First-principles data

With r²SCAN, we obtain for In3AlSb2As2 (C2) (under biaxial strain of +1.6% in the (100) plane) an energy relative to the unstrained cell of 3.545 meV/atom and a mean in-plane stress, positive in tension of 1.171 GPa.
Calculations on VMn2Tl (Fm-3m) with MACE-MPA-0 (machine-learned potential) (remark: without LO-TO splitting) yield a highest zone-center phonon of 191 cm-1.
Calculations on Ga3AlSbAs3 (Pm) with GGA-PBEsol yield a volume of 24.1 Å³/atom.
Calculations on Tl2SbBi (P4/mmm) with vdW-DF2 (remark: doubtful) yield a mean Fermi velocity of 6.762 10⁵ m/s.
With PET-OMat-S (machine-learned potential), we obtain for MgAl (R-3m) a volume of 19.4 Å³/atom.
Calculations on monoclinic zirconium dioxide (ε_biax = -4.5% in the (001) plane, all other strains zero) with PET-MAD-S 1.6+D3(BJ) (machine-learned potential) yield an energy relative to the unstrained cell of 79.10 meV/atom and a mean in-plane stress, positive in tension of -25.96 GPa.
Calculations on Pb2ZrTiO6 (PZT 50/50) (R3m) (under biaxial strain of -1.6% in the (0001) plane) with CHGNet 0.3.0 (machine-learned potential) yield an energy relative to the unstrained cell of 4.712 meV/atom and a mean in-plane stress, positive in tension of -3.525 GPa.
Calculations on Zr3SiC4 (P-43m) with GGA-PBE yield a calculated band gap of 0.00 eV.
With GGA-PBEsol, we obtain for MnFePt3Ni3 (P-4m2) a density of 14.27 g/cm³, a mean distance to the nearest neighbour of 2.590 Å, a lattice constant a of 3.688 Å, a lattice constant c of 7.461 Å and a mean distance from the Pt site to its 12 nearest neighbours of 2.626 Å.
With rigid-ion Morse (force field), we obtain for Ba2SrZr3O9 (Cmmm) a lowest optical phonon at the zone centre (negative if imaginary) of 72.16 cm⁻¹.
Calculations on Tl2Al (I4/mmm) with GGA-PBE yield a volume of 26.8 Å³/atom.
Calculations on InGaNAs (P3m1) (+1.6% biaxial strain in the (0001) plane) with GGA-PBEsol yield a lattice constant a of 3.664 Å, a lattice constant c of 6.533 Å, a density of 5.980 g/cm³, a mean distance to the nearest neighbour of 2.248 Å, a shortest distance from In to its first shell of neighbours of 2.162 Å and a longest distance from In to its first shell of neighbours of 2.162 Å.
With r²SCAN, we obtain for NbP (niobium phosphide) (Fm-3m) (remark: without LO-TO splitting) a highest zone-center phonon of 276 cm-1. In the lab, NbP (non-centrosymmetric body-centred tetragonal (NbAs type), I41md) shows a highest zone-centre phonon of 389.2 cm⁻¹ (single crystal, 300 K, polarized micro-Raman).
Calculations on Mg2Sb2O7 (C2/m) with LDA yield an electron effective mass of 0.33 m_e.
Calculations on Co2Ni6Si3Ge (P3m1) with PET-OMat-S (machine-learned potential) yield a volume of 11.1 Å³/atom.
Calculations on HfRuSe4 (P4/mmm) (lattice parameters set to HfSnSe4 values) with GGA-PBEsol yield a density of states within about 0.2 eV of the Fermi level of 0.454 states/eV per atom.